Calculated properties

With hybrid DFT (HSE06), we obtain for Hf2CuAl in Amm2 a lowest optical phonon at the zone centre (negative if imaginary) of 106.2 cm⁻¹. Calculations on monoclinic gallium(III) selenide ((001) plane strained biaxially by -0.8%) with PET-OMAD-S+D3(BJ) (machine-learned potential) yield a volume of 22.7 Å³/atom. As measured, unstrained Ga2Se3 (Cc) has a volume of 24.56 Å³/atom (diffraction).